Task: estimate the DFT (LDA) result for Li2TaSbO6 in R3.
Answer: electron effective mass m* 0.71 mₑ

Q: What does PBE+D3(BJ) give for AlBNP in P-6m2?
A: The V/N is 14.0 A^3/atom.

In experiments on CdTe (F-43m), the highest zone-centre phonon is 141 cm⁻¹ (Raman scattering).
Q: What does DFT (LDA) give for rocksalt cadmium(II) telluride in Fm-3m (remark: without LO-TO splitting)?
A: The highest optical phonon frequency at Γ is 89 cm^-1.

Q: What does DFT-PBEsol give for lithium hydride in Fm-3m (-0.8% uniaxial deformation along [111])?
A: The computed E_g (direct) is 2.717 eV.

Task: estimate the DFT-PBE result for TaIrCo2 in P4/mmm (under +2.25% shear between [110] and [001]) (remark: without LO-TO splitting).
Answer: highest optical phonon frequency at Γ 241 cm^-1

Q: What does DFT-HSE06 give for ellisite (Tl3AsS3) in R3m?
A: The computed E_g (direct) is 1.737 eV.

Q: What does DFT-PBEsol give for SnPbSSe in R3m (remark: without LO-TO splitting)?
A: The highest optical phonon frequency at Γ is 185 cm^-1.

Task: estimate the MACE-MPA-0 (machine-learned potential) result for Fe2PtNi in P4mm.
Answer: wavenumber of the lowest-lying optical phonon at the Brillouin zone centre (negative if imaginary) 42.27 cm^-1

Q: What does DFT-PBE give for YInGa2N4 in Cm?
A: The average distance from the In site to its 6 nearest neighbors is 2.339 Å.

Q: What does DFT-r2SCAN give for NbMoC2 in P4/mmm?
A: The C13 is 153.0 GPa, the C33 is 668.4 GPa, the C44 is 167.8 GPa, the polycrystalline Poisson's ratio ν (Hill average) is 0.250, the longitudinal wave speed c_L in a polycrystal is 8.484 km/s and the polycrystalline transverse sound velocity is 4.897 km/s.

Task: estimate the DFT-PBE result for CoAl2Cu in P-6m2.
Answer: density of states within about 0.2 eV of the Fermi energy 0.547 states/eV per atom, average band velocity magnitude at E_F 4.172 10⁵ m/s, electron spin polarization in an energy window around E_F -24.40 % and largest on-site spin moment 0.484 μ_B

Task: estimate the GLLB-SC result for MgScSe2I in I-4m2 (at 4.5 GPa).
Answer: computed E_g (direct) 3.696 eV

Task: estimate the DFT-PBEsol result for Mg2CdZn2O5 in Imm2.
Answer: computed E_g (direct) 0.855 eV

Q: What does SevenNet-l3i5 (machine-learned potential) give for Sc2Fe2N3Cl3 in P-6m2 (remark: not the ground state)?
A: The E_f is -0.74 eV/atom.

Q: What does MACE-MPA-0 (machine-learned potential) give for Zr4PtZn in C2/m (+2% biaxial strain in the (001) plane)?
A: The V/N is 20.6 A^3/atom.

In experiments on unstrained Hg11Ga4P4Cl16 (C2/m), the volume is 29.07 Å³/atom (293 K, diffraction).
Q: What does DFT (LDA) give for Hg11Ga4P4Cl16 in C2/m (+2% uniaxial strain along [001])?
A: The V/N is 27.4 A^3/atom.

Task: estimate the SCAN result for RuCoNiAl6 in P3m1 (remark: doubtful: it includes the strain energy of another functional's geometry).
Answer: E_f -0.40 eV/atom

Task: estimate the DFT-PBEsol result for Cd5S4Se in R3m.
Answer: unit-cell edge length a 4.159 Å, c-axis lattice parameter 50.99 Å, density 5.018 g/cm³, average nearest-neighbor distance 2.535 Å, shortest Se–X distance (X in the first shell) 2.601 Å and d_max from Se to its first coordination shell 2.632 Å

Task: estimate the PET-MAD-S 1.6 (machine-learned potential) result for HfNbW2Mo2 in Imm2.
Answer: E_f -0.06 eV/atom

Q: What does PET-MAD-S 1.6+D3(BJ) (machine-learned potential) give for YInAlN3 in P3m1?
A: The bulk modulus K is 201 GPa.

Task: estimate the DFT-r2SCAN result for WTiSiGe in Pmm2.
Answer: V/N 15.1 A^3/atom

Task: estimate the DFT-PBE result for FeMn2CSn in P4/mmm (external pressure of 2 GPa).
Answer: total magnetic moment per atom 0.58 μ_B/atom

Q: What does DFT-PBE give for NiAuSn8 in C222?
A: The unit-cell edge length a is 6.520 Å, the length of lattice vector b is 11.64 Å, the c-axis lattice parameter is 6.558 Å, the density is 8.041 g/cm³, the average nearest-neighbor distance is 2.757 Å and the shortest Au–X distance (X in the first shell) is 2.908 Å.

In experiments on ZrO2 (Pca21), a = 5.26, b = 5.068, c = 5.077 Å (diffraction, on the paper's own axes). In experiments on ZrO2 (phase not stated) at ambient pressure, the density is 6.1 g/cm³ (ceramic, approximate value).
Q: What does DFT-r2SCAN give for zirconium oxide in Pca21 (external pressure of 7.5 GPa)?
A: The unit-cell edge length a is 5.232 Å, the length of lattice vector b is 5.024 Å, the c-axis lattice parameter is 5.035 Å, the density is 6.184 g/cm³ and the average nearest-neighbor distance is 2.056 Å.

Task: estimate the DFT-PBEsol result for half-Heusler TiCoAs in F-43m (+3% shear strain between [001] and [110]).
Answer: average nearest-neighbor distance 2.371 Å, shortest Ti–X distance (X in the first shell) 2.367 Å and d_max from Ti to its first coordination shell 2.429 Å

Task: estimate the DFT-PBE result for PtIr3GeSi3 in Pm.
Answer: E_f -0.62 eV/atom

Q: What does r²SCAN+D4 give for a two-dimensional crystal of BiSbTe3 (biaxial strain ε_∥ = +3%) (remark: doubtful)?
A: The EA is 4.73 eV.

Q: What does DFT-PBEsol give for ZrCu2Al in Fm-3m (at the lattice parameters of ZrCu2Cd)?
A: The density of states within about 0.2 eV of the Fermi energy is 0.325 states/eV per atom and the average band velocity magnitude at E_F is 7.065 10⁵ m/s.

Q: What does DFT-PBEsol give for ZrGe2SiO8 in C2 ((001) biaxial strain, ε = -3%)?
A: The d_max from Ge to its first coordination shell is 1.757 Å and the strain along the (001) plane normal is -0.141 %.

Task: estimate the DFT-PBE result for a two-dimensional crystal of VSnSe4.
Answer: density of states within about 0.2 eV of the Fermi energy 0.470 states/eV per atom

Task: estimate the PBE+D3 result for InAlPSb in Pmm2 (on the lattice of GaAlPSb).
Answer: computed E_g (direct) 0.583 eV

Task: estimate the rSCAN result for δ-titanium dihydride in Fm-3m.
Answer: density of states within about 0.2 eV of the Fermi energy 0.553 states/eV per atom and average band velocity magnitude at E_F 1.977 10⁵ m/s